Computed values

Task: estimate the DFT-PBEsol result for NbMoO₅ [#38] (remark: doubtful).
Answer: largest on-site spin moment 0.491 μ_B

As measured, AlP (F-43m) at ambient pressure has an electronic permittivity of 7.54.
Task: estimate the DFT-PBEsol result for wurtzite AlP [P63mc] (at 1 GPa).
Answer: lowest Γ-point phonon frequency excluding acoustic modes (imaginary reported as negative) 95.79 cm⁻¹ and ε∞ (isotropic average) 8.401

Q: What does DFT-PBE give for Fe₈Co₇Ni [#123] (at 3 gigapascals)?
A: The volumetric strain is -1.559 %.

Q: What does rev-vdW-DF2 give for BN [#42] (+2% [010] uniaxial strain, lateral dimensions fixed)?
A: The lowest Γ-point phonon frequency excluding acoustic modes (imaginary reported as negative) is 748.1 cm⁻¹.

Q: What does DFT-PBEsol give for HfZrN₂ [#129] (-3.6% isotropic strain within the (110) plane)?
A: The electronic DOS in a window of about ±0.4 eV centered on the Fermi energy is 0.285 states/eV per atom, the strain energy Es is 71.93 meV per atom and the average in-plane stress (tensile positive) is -30.55 GPa.

In experiments on FePt (P4/mmm), the volume is 13.70 Å³/atom (diffraction).
Task: estimate the DFT (LDA) result for FePt [#221] (remark: not the ground state).
Answer: atomic volume 13.3 A^3/atom

Task: estimate the MACE-MPA-0 (machine-learned potential) result for antiperovskite Ca₃PbO [#221] (uniaxial strain ε = -1% along [110]).
Answer: strain energy Es 0.752 meV per atom and stress along the uniaxial loading direction (positive for tension) -1.027 GPa

Q: What does DFT-PBEsol give for a sheet of SnS₂?
A: The conduction band minimum below the vacuum level is 5.21 eV.

Q: What does DFT-PBE give for RuNbN [P3m1]?
A: The heat of formation is -0.16 eV per atom.

Q: What does optB88-vdW give for Re₂Se₃Te [#156] (remark: doubtful: it includes the strain energy of another functional's geometry)?
A: The heat of formation is 0.03 eV per atom.

Q: What does DFT-PBE give for ZrSiC₂ [#186] (+1.5% (0001) biaxial strain, out-of-plane dimension fixed)?
A: The mean nearest-neighbor separation is 1.998 Å, the minimum first-shell coordination distance d_min of Si is 1.913 Å and the longest Si–X distance (X = first-shell neighbor) is 2.025 Å.

Q: What does DFT-r2SCAN give for Ge₃Si₈C [#8] (-4.5% [100] uniaxial strain, lateral dimensions fixed)?
A: The calculated bandgap is 0.00 eV.

Task: estimate the DFT-r2SCAN result for Th2Sb2SeO [P21/m] (at 3 GPa).
Answer: atomic volume 24.8 A^3/atom

Task: estimate the PBE+D3 result for LiC [#71] (+2.4% (001) biaxial strain, out-of-plane dimension fixed).
Answer: calculated bandgap 3.43 eV

Task: estimate the DFT-PBE result for ZrSi₂N₄ [#6] (-3.6% [010] uniaxial strain, lateral dimensions fixed) (remark: doubtful).
Answer: directionally averaged hole effective mass (harmonic mean) 1.335 m_0

Q: What does DFT-r2SCAN give for a sheet of GeSe?
A: The average electron effective mass is 0.18 m_0.